Calculated properties

| formula | space group | method | result | experimental value |
|---|---|---|---|---|
| SiPF | R3m | r2SCAN+rVV10 | theoretical least direct gap 2.96 eV | - |
| xenotime YPO4 | I41/amd | DFT (r2SCAN) | theoretical least direct gap 6.79 eV | optical gap = 8.55 eV (powder, 7 K, exciton peak in VUV luminescence excitation spectrum) |
| rock-salt YN | Fm-3m, #225 | DFT (r2SCAN) | theoretical least direct gap 0.98 eV | smallest direct gap = 1.45 eV (powder, optical absorption edge) |
| BiRu2O6 | P-31m | DFT (r2SCAN) | theoretical least direct gap 0.28 eV; theoretical band gap with spin-orbit coupling 0.12 eV | - |
| orthorhombic Ta2Sr2O7 | Cmcm, #63 | DFT (r2SCAN) | theoretical least direct gap 3.48 eV; theoretical band gap with spin-orbit coupling 3.43 eV | band gap = 4.6 eV |
| monoclinic V3AlO9 | C2/c, #15 | DFT (r2SCAN) | theoretical least direct gap 2.76 eV | - |
| triclinic NpHg2KBr8 | P-1, #2 | r2SCAN+rVV10 | theoretical least direct gap 0.83 eV; theoretical band gap with spin-orbit coupling 0.56 eV | - |
| C3H5AgOS2 | P21/c | r2SCAN+rVV10 | theoretical least direct gap 2.00 eV | - |